DFT results

Calculations on ordered Zn0.5Cd0.5Te (P-4m2, #115) with PET-MAD-S 1.6 (machine-learned potential) yield a volume of 31.7 Å³ per atom. Calculations on Sc2AlN3 (P-3m1, #164) with PBEsol yield a volume of 10.2 Å³ per atom. With SevenNet-l3i5 (machine-learned potential), we obtain for RuNiAl3 (I4mm, #107) a volume of 13.4 Å³ per atom. With MEAM (force field), we obtain for titanium (Ti) (P6/mmm, #191) a volume of 17.7 Å³ per atom. When Ti (P63/mmc) is measured, the volume is 17.66 Å³/atom (diffraction). Calculations on In2AlSb3 (P3m1, #156) with PBEsol yield a volume of 32.6 Å³ per atom. With GFN1-xTB (tight binding), we obtain for GaAlAsP (Pmc21) a volume of 22.2 Å³ per atom. Calculations on ordered Cd0.5Zn0.5O (P3m1, #156) with SevenNet-0 (machine-learned potential) yield a volume of 14.6 Å³ per atom. With LDA, we obtain for CsKNaScF6 (Pmmm, #47) a volume of 14.8 Å³ per atom. With MACE-MPA-0+D3(BJ) (machine-learned potential), we obtain for CdCl2 (R-3m) a volume of 24.7 Å³ per atom. In the lab, it shows a volume of 24.94 Å³/atom (diffraction). With SevenNet-l3i5 (machine-learned potential), we obtain for ordered CoGe0.5Si0.5 (P2_1, #4) a volume of 11.7 Å³ per atom. With PBEsol, we obtain for ordered AlAs0.2Sb0.8 (Cm, #8) a volume of 27.8 Å³ per atom. Calculations on WTa (Cmmm, #65) with EAM (force field) yield a volume of 16.8 Å³ per atom.